Simulation summary

Task: estimate the MS0 result for a substitutional Ge impurity at the Bi site (Ge_Bi) in Cs2Sr2AsBi [P4mm, #99] (1 in 4) (remark: doubtful: it includes the strain energy of another functional's geometry).
Answer: energy of substitution 1.96 eV

Q: What does B3PW91 give for MoSSe [Pnnm, #58]?
A: The strong optical absorption onset E_onset at 10 μm⁻¹ is 2.622 eV, the reflectance (589 nm) is 33.95 %, the refractive index at a wavelength of 589 nm is 3.792, the extinction coefficient at 589 nm is 0.000, the refractive index at a wavelength of 193 nm is 2.512 and the extinction coefficient at 193 nm is 2.787.

Q: What does GGA-PBEsol give for a (010) slab of InAl2Sb3 [Imm2, #44] (13.3 Å film)?
A: The γ_surf is 0.62 J/m².

Q: What does LDA give for a (100) slab of CuSn4 [P4/nbm, #125] (9.4 Å film)?
A: The density of states N(E) averaged over approximately E_F ± 0.2 eV is 0.462 states/eV per atom.

Q: What does AM05 give for neutral Ti on the Cu site (Ti_Cu) (next to 4 Co, 4 Cu and 6 Ti) in Ti4CoCu3 [I4mm, #107] (32-atom cell, from the pure elements) (remark: doubtful: it includes the strain energy of another functional's geometry)?
A: The formation enthalpy is 0.69 eV.

Q: What does HSE give for W2Ru2Cu3Ni [Fmmm]?
A: The cell volume per atom is 13.0 Å³/atom.

Task: estimate the LDA result for Rb2Si2Se5 [C2/c, #15].
Answer: calculated largest energy gap near the Fermi level 2.162 eV and calculated electronic gap between occupied and empty levels 2.162 eV

When Sr2PdO3 (Immm) is measured, the volume is 15.05 Å³/atom (diffraction).
Task: estimate the PET-OMAD-S (machine-learned potential) result for Sr2PdO3 [Immm].
Answer: cell volume per atom 14.7 Å³/atom

Task: estimate the HSE12 result for a (001) slab of LaPb [I41/amd, #141] (22.1 Å film).
Answer: density of states N(E) averaged over approximately E_F ± 0.2 eV 0.386 states/eV per atom

Q: What does r²SCAN give for the (11-20) surface of Sr2RhZn [R3m] (4.3 Å film)?
A: The ⟨d_NN⟩ is 2.666 Å, the extent of the slab's atomic coordinates along the surface normal is 3.107 Å and the minimum atomic pair distance r_min is 2.436 Å.

Q: What does MACE-MPA-0 (machine-learned potential) give for Pb3CdSnS5 [R3m, #160] (remark: without LO-TO splitting)?
A: The highest optical phonon frequency at Γ is 249 1/cm.

Q: What does DD-RSH-CAM give for a substitutional Se impurity at the Te site (Se_Te) (5-fold site) in Fr2Te3 [Cc, #9] (1 in 18)?
A: The calculated largest energy gap near the Fermi level is 1.020 eV and the calculated electronic gap between occupied and empty levels is 1.020 eV.

Task: estimate the LDA result for neutral F in an interstitial position (F_i) in MnO2 (manganese(IV) oxide) [Fd-3m, #227] (24-atom cell, O-rich) (remark: not the ground state; doubtful: it includes the strain energy of another functional's geometry).
Answer: formation enthalpy 1.11 eV

Q: What does r2SCAN+SOC give for Bi substituting for Si in Sr3Pd7Si2 [C2/m] (1 in 6) (remark: doubtful: it includes the strain energy of another functional's geometry)?
A: The energy of substitution is 2.13 eV.

Task: estimate the MACE-MPA-0 (machine-learned potential) result for Hf4AuGaN2 [P-6m2].
Answer: E_form -1.13 eV/atom

Q: What does OFR2 give for a (100) slab of PtZn3 [Pmmn, #59] (4.4 Å film)?
A: The density of states N(E) averaged over approximately E_F ± 0.2 eV is 0.391 states/eV per atom.